skippenite (Bi2Se2Te) [R-3m], +1.5% biaxial strain in the (0001) plane, other dimensions held; r2SCAN+D3(BJ) (remark: without LO-TO splitting); highest phonon wavenumber at q = 0 (without LO–TO splitting): 165 cm⁻¹; vs expt.: unstrained Bi2Se2Te (rhombohedral tetradymite-type, R-3m): highest zone-centre phonon 159 cm⁻¹ (300 K, polarised micro-Raman)
LaBN2 [R-3m], -2.25% biaxial strain in the (10-10) plane; vdW-DF-C09; atomic volume: 16.2 Å³ per atom; vs expt.: unstrained LaBN2 (P-1): volume 12.64 Å³/atom (diffraction)
tetragonal Sn₃Si₇ [I4̄m2], -1.5% biaxial strain in the (001) plane; r²SCAN (remark: without LO-TO splitting); highest phonon wavenumber at q = 0 (without LO–TO splitting): 478 cm⁻¹
trigonal Hf₃SSe₄Te [P3m1]; HSE06+D3(BJ); theoretical band gap: 0.00 eV
Föppl-structure lithium peroxide; DFT-LDA; theoretical band gap: 2.19 eV; vs expt.: optical gap 3.0 eV (powder, 295 K, UV/Vis diffuse reflectance)
monoclinic MgHg₃S₂Te₂ [Pm], +1.6% biaxial strain in the (001) plane; GGA-PBEsol; ΔE vs. the undeformed cell: 2.793 meV per atom; mean in-plane normal stress in the tension-positive convention: 0.955 GPa
monoclinic RbHBrI [Pm]; DFT-LDA (remark: doubtful); harmonic mean of the directional hole effective masses: 0.854 m0
monoclinic Ba₄Cd₂Sb₃P [Cm]; r²SCAN; crystallographic density D_x: 5.328 g/cm^3; mean nearest-neighbour distance: 3.037 Å; unit-cell parameter a: 15.69 Å; lattice parameter b: 7.018 Å; c: 7.375 Å; interaxial angle β in the conventional cell: 116.1 deg
orthorhombic Ir₂Co₅NiGe₄ [Fmm2]; SevenNet-0 (machine-learned potential) (remark: doubtful: the cell is unstable against strain in DFT); bulk elastic modulus: 160 GPa
cubic MgVFe₄ [F4̄3m], on the lattice of MgTiFe4; GGA-PBEsol (remark: doubtful); net spin moment: 0.93 μB/atom
NaKTa2S4 [P-3m1]; TASK; harmonic mean of the directional hole effective masses: 0.614 m0
Cd3ZnO4 [P-43m], +1% biaxial strain in the (110) plane; r²SCAN; ΔE vs. the undeformed cell: 1.233 meV per atom; mean in-plane normal stress in the tension-positive convention: 1.339 GPa
orthorhombic Au₂HgGeS₂Te₂ [Fmm2]; WC; density of states N(E) averaged over approximately E_F ± 0.2 eV: 0.106 states/eV per atom
rhombohedral Na₂SrPbBr₆ [R3]; PET-OMat-S (machine-learned potential); isotropic shear modulus μ (Hill approximation): 6.94 GPa; VRH Young's modulus: 18.40 GPa; stiffness matrix element C11: 26.52 GPa; stiffness matrix element C12: 13.30 GPa; stiffness matrix element C13: 13.84 GPa; stiffness matrix element C33: 24.35 GPa
orthorhombic ScIn₂AlN₄ [Cmmm], -1% uniaxial strain along [001]; HSE; theoretical minimum direct band gap: 2.243 eV
rhombohedral Sc₄Au₃Tl [R3̄m], at 3 GPa; MACE-MPA-0 (machine-learned potential); minimum optical phonon frequency ω_min at the Γ point (imaginary modes negative): 24.70 cm⁻¹
trigonal ScGaAl₂N₄ [P3m1], +1% uniaxial strain along [0001]; GGA-PBEsol; atomic volume: 11.7 Å³ per atom
orthorhombic cuprous chromite [Cmcm], +3% uniaxial strain along [100]; r²SCAN; atomic volume: 11.0 Å³ per atom; vs expt.: unstrained CuCrO2 (R-3m): volume 10.91 Å³/atom (diffraction)
tetragonal Ru₂InSn [P4/mmm]; DFT-LDA (remark: doubtful); average electron speed at the Fermi level: 4.827 10⁵ m/s
tetragonal Cs₂MgI₂Cl₂ [I4/mmm]; BLYP+D3(BJ); static dielectric constant κ: 9.9
tetragonal CrC₄ [P4/mnc]; PET-OMat-S (machine-learned potential); bulk elastic modulus: 124 GPa
tetragonal CeScSi [I4/mmm], -3% biaxial strain in the (001) plane, other dimensions held; HSE; theoretical band gap: 0.00 eV
triclinic CdIn₂TeSSe₂ [P1]; WC (remark: doubtful: it includes the strain energy of another functional's geometry); formation energy from the elements: -0.48 eV per atom
ZnCN2 [R-3m], -1.6% biaxial strain in the (11-20) plane; vdW-DF-cx; ΔE vs. the undeformed cell: 5.129 meV per atom; mean in-plane normal stress in the tension-positive convention: -4.821 GPa
tetragonal Co₄Cu₅ [I4/mmm]; GGA-PBEsol; transverse sound velocity v_t of the polycrystalline aggregate: 2.841 km s⁻¹; θ_D from elastic constants: 427.7 K
tetragonal SrZn₂ [P4/nmm]; SevenNet-0 (machine-learned potential); atomic volume: 25.9 Å³ per atom; vs expt.: SrZn2 (Imma): volume 24.28 Å³/atom (diffraction)
BaNi3O4 [Cmmm]; r²SCAN; net spin moment: 0.25 μB/atom
orthorhombic B₅N₃PAs [Imm2], +3% biaxial strain in the (100) plane; r²SCAN (remark: without LO-TO splitting); highest phonon wavenumber at q = 0 (without LO–TO splitting): 997 cm⁻¹
trigonal Ge₄SnC₃ [P3m1]; DFT-LDA; minimum optical phonon frequency ω_min at the Γ point (imaginary modes negative): 62.01 cm⁻¹
tetragonal TaSi [I4₁/amd]; PET-MAD-S 1.6 (machine-learned potential) (remark: doubtful: it relaxed to a cell whose proportions differ from the given one's by over 8%); formation energy from the elements: -0.22 eV per atom
triclinic SbAs₃O₄F₄ [P1]; WC; conduction-band effective mass: 1.09 m0
tetragonal CrAu₂Pd [P4/mmm]; DFT-LDA; density of states N(E) averaged over approximately E_F ± 0.2 eV: 0.623 states/eV per atom; average electron speed at the Fermi level: 3.262 10⁵ m/s; degree of spin polarisation around E_F: 84.09 %; highest spin magnetic moment among all atomic sites: 3.625 μ_B